First-principles data

| compound | space group | experiment | theory | result |
|---|---|---|---|---|
| Ca2InRhO6 | No. 14 | - | r2SCAN | gap slope with pressure -7.4 meV/GPa; theoretical gap slope with log volume 1.16 eV; theoretical least direct gap slope with log volume 1.13 eV; log moment slope with log volume 0.31; hydrostatic bulk modulus 157 GPa |
| NiSiO3 (nickel metasilicate) | No. 15 | - | r2SCAN+U | gap slope with pressure 21.3 meV/GPa; theoretical gap slope with log volume -2.62 eV; theoretical least direct gap slope with log volume -2.33 eV; log moment slope with log volume 0.00; hydrostatic bulk modulus 123 GPa |
| Gd2TeO6 | No. 19 | - | r2SCAN | gap slope with pressure 36.4 meV/GPa; theoretical gap slope with log volume -4.98 eV; theoretical least direct gap slope with log volume -5.34 eV; log moment slope with log volume 0.01; hydrostatic bulk modulus 137 GPa |
| BaSrTeS | R3m | - | r2SCAN+rVV10 | gap slope with pressure -60.4 meV/GPa; theoretical gap slope with log volume 2.47 eV; theoretical least direct gap slope with log volume 2.05 eV; hydrostatic bulk modulus 40.9 GPa |
| BiInSeS2 | P21/m | - | r2SCAN+rVV10 | gap slope with pressure -53.3 meV/GPa; theoretical gap slope with log volume 1.83 eV; theoretical least direct gap slope with log volume 2.25 eV; hydrostatic bulk modulus 34.3 GPa |
| hübnerite (manganese tungstate) | - | bulk modulus 131 GPa (single crystal, high-pressure single-crystal diffraction of Macavei and Schulz) | r2SCAN+U | gap slope with pressure -35.5 meV/GPa; theoretical gap slope with log volume 4.89 eV; theoretical least direct gap slope with log volume 5.20 eV; log moment slope with log volume 0.11; hydrostatic bulk modulus 138 GPa |
| Ba3Ga3N5 | P-1 | - | r2SCAN | gap slope with pressure 48.4 meV/GPa; theoretical gap slope with log volume -4.50 eV; theoretical least direct gap slope with log volume -5.01 eV; hydrostatic bulk modulus 92.9 GPa |
| MoCr2Si6 | No. 21 | - | r2SCAN | gap slope with pressure 0.5 meV/GPa; theoretical gap slope with log volume -0.10 eV; theoretical least direct gap slope with log volume -1.17 eV; hydrostatic bulk modulus 215 GPa |
| rhombohedral gadolinium oxyfluoride | - | - | r2SCAN | gap slope with pressure 19.1 meV/GPa; theoretical gap slope with log volume -2.68 eV; theoretical least direct gap slope with log volume -2.68 eV; log moment slope with log volume 0.02; hydrostatic bulk modulus 140 GPa |
| MgAl2O4 | P3m1 | MgAl2O4 (Fd-3m): bulk modulus 197 GPa (polycrystal, 294 K, impulse excitation) | r2SCAN | gap slope with pressure 43.3 meV/GPa; theoretical gap slope with log volume -8.64 eV; theoretical least direct gap slope with log volume -8.63 eV; hydrostatic bulk modulus 199 GPa |
| C2H4Li2N2O6S | No. 14 | - | r2SCAN+rVV10 | gap slope with pressure -3.3 meV/GPa; theoretical gap slope with log volume 0.13 eV; theoretical least direct gap slope with log volume 0.06 eV; hydrostatic bulk modulus 38.8 GPa |
| Ba6BiP3 | P21/m | - | r2SCAN+rVV10 | gap slope with pressure -62.5 meV/GPa; theoretical gap slope with log volume 1.81 eV; theoretical least direct gap slope with log volume 1.81 eV; hydrostatic bulk modulus 28.9 GPa |
| BaCu2SnSe4 (CBTSe) | No. 40 | - | r2SCAN+rVV10 | gap slope with pressure 51.9 meV/GPa; theoretical gap slope with log volume -2.23 eV; theoretical least direct gap slope with log volume -1.74 eV; hydrostatic bulk modulus 43.0 GPa |
| (CH6N3)(BF4) | R3m | - | r2SCAN+rVV10 | gap slope with pressure -49.7 meV/GPa; theoretical gap slope with log volume 0.83 eV; theoretical least direct gap slope with log volume 0.54 eV; hydrostatic bulk modulus 16.7 GPa |
| SrCaLaSbO6 | No. 7 | - | r2SCAN | gap slope with pressure 62.6 meV/GPa; theoretical gap slope with log volume -8.26 eV; theoretical least direct gap slope with log volume -8.25 eV; hydrostatic bulk modulus 132 GPa |
| V3O5F3 | No. 9 | - | r2SCAN+U | gap slope with pressure -28.9 meV/GPa; theoretical gap slope with log volume 1.59 eV; theoretical least direct gap slope with log volume 1.29 eV; log moment slope with log volume -0.03; hydrostatic bulk modulus 55.0 GPa |